First-principles data

Ta2S5 [C2/m], at 2 GPa by PET-OMAD-S (machine-learned potential) (remark: doubtful) -> mean atomic volume 23.2 Å3/atom
AlSn2N [P63/mmc] by PBE -> mass per unit volume 6.038 g/cm³, mean NN distance 2.618 Å, lattice parameter a 3.282 Å, lattice parameter c 16.42 Å, average nearest-neighbor distance at the 12-coordinate Al site 3.250 Å
orthorhombic NiGe [Pnma], +3% biaxial strain in the (001) plane, other dimensions held by PBEsol -> mean density of states in a window of roughly ±0.2 eV centred on EF 0.310 states/eV per atom, energy relative to the unstrained structure 24.57 meV per atom, average in-plane stress (σxx + σyy)/2 (tensile > 0) 9.429 GPa
anti-K2NiF4-type Sr4P2O by PBEsol -> calculated bandgap 1.08 eV
Rb4CdAsP [R3m] by PBEsol (remark: doubtful) -> static dielectric constant κ 8.7
Si2GeO6 [C222] by PBEsol (remark: doubtful) -> mean atomic volume 14.6 Å3/atom
CrTaS4 [Cmmm], -1.5% uniaxial strain along [010] by PBEsol -> mean atomic volume 18.2 Å3/atom
AlC2N [Pmm2] by PBEsol -> mean density of states in a window of roughly ±0.2 eV centred on EF 0.096 states/eV per atom
LiNbO3 [C2/m], -0.8% uniaxial strain along [100] by PBEsol -> mean atomic volume 11.8 Å3/atom [lab value: unstrained LiNbO3 (R3c): volume = 10.62 Å³/atom (293 K, diffraction)]
Zn2Sn2P3As [C2] by HSE06@PBE -> calculated Eg^dir 1.380 eV
Ca2ZrMnBi4 [P-4m2] by PBE -> total magnetic moment per atom 0.36 μB per atom
PbNiCl4 [C2/m] by rev-vdW-DF2 (remark: without LO-TO splitting) -> highest-frequency Γ mode without LO–TO splitting 238 cm^-1
Ba3ZrPb2O9 [P4/mmm] by PBE (remark: doubtful) -> mean density of states in a window of roughly ±0.4 eV centred on EF 0.073 states/eV per atom
Ruddlesden–Popper Na2La2Ti3O10 by PET-OMAD-S (machine-learned potential) -> mean atomic volume 12.4 Å3/atom [lab value: volume = 12.36 Å³/atom (diffraction)]
ScAl2BP4 [P3m1] by PET-MAD-S 1.6 (machine-learned potential) -> mean atomic volume 19.6 Å3/atom
YScGaN3 [P3m1], -3.6% biaxial strain in the (0001) plane by PBEsol (remark: without LO-TO splitting) -> highest-frequency Γ mode without LO–TO splitting 655 cm^-1